DFT results

At the PBE level, silicon (Si) (#206) (+3% biaxial strain in the (001) plane, other dimensions held) shows a strain energy of 20.09 meV atom⁻¹ and a half-trace of the in-plane stress tensor (compression negative) of 5.580 GPa.
According to CHGNet 0.3.0 (machine-learned potential), Ir6NbW (#187) (-2% uniaxial strain along [0001]) has a volume per atom of 15.0 Å^3/atom.
According to HSE06@PBE, AsGa3O12P2 (#5) has a computed Eg^dir of 5.920 eV.
At the PBEsol level, AlAsInP (#25) shows a longest As–neighbour distance in the first coordination sphere of 2.601 Å.
According to PBE, AlC4SiTi6 (#187) (-1% uniaxial strain along [11-20]) has a cell parameter along the c axis of 18.21 Å, a theoretical density of 4.375 g/cm³, a mean nearest-neighbour distance of 2.215 Å, a distance from carbon to the closest atom in its first coordination shell of 2.071 Å, a longest C–neighbour distance in the first coordination sphere of 2.206 Å and an average lateral strain of 0.199 %. In experiments on unstrained Ti3Si0.5Al0.5C2 (alloy, P63/mmc), the density is 4.35 g/cm³ (polycrystal, 298 K).
According to PET-MAD-S 1.6 (machine-learned potential), As2Ni4Zr (#136) (-1% biaxial strain in the (001) plane) has a volume per atom of 13.0 Å^3/atom.
According to PET-MAD-S 1.6 (machine-learned potential), Al5InN6 (#12) has a volume per atom of 9.0 Å^3/atom.
According to LAK, LuH3O3 (P63) has a computed Eg^dir of 4.557 eV.
At the PBE+D3(BJ) level, ReS2Se2Sn (#156) shows an E_f of -0.15 eV per atom.
According to Tersoff (force field), 4H-germanium (at 3 GPa) has a volume per atom of 21.8 Å^3/atom. Measurements on Ge (Fd-3m) at ambient pressure find a volume of 22.64 Å³/atom (298 K, diffraction).
According to PBE, shandite Co3InS2Sn (+3% biaxial strain in the (11-20) plane) has an out-of-plane strain normal to (11-20) of -1.514 %.
At the PET-OMat-S (machine-learned potential) level, C2GeRe6Si (#123) shows a softest optical mode frequency at q = 0 (negative if unstable) of -141.6 cm^-1.
At the r2SCAN level, Ge4HfO16Si2Sn (#8) (-3% biaxial strain in the (100) plane) shows a volume per atom of 9.3 Å^3/atom.
At the LDA level, pyrite-type magnesium peroxide shows a computed VBM–CBM gap of 3.98 eV. Experiment gives MgO2 (Pa-3) an optical gap of 4.41 eV (nanostructure, UV-Vis absorption).
According to SevenNet-0 (machine-learned potential), LuO3Sc (#156) (+2.4% biaxial strain in the (0001) plane) has a volume per atom of 12.2 Å^3/atom.
According to GFN1-xTB (tight binding), Ge7Si6Sn (#5) (-1% biaxial strain in the (100) plane) has a computed Eg^dir of 0.738 eV.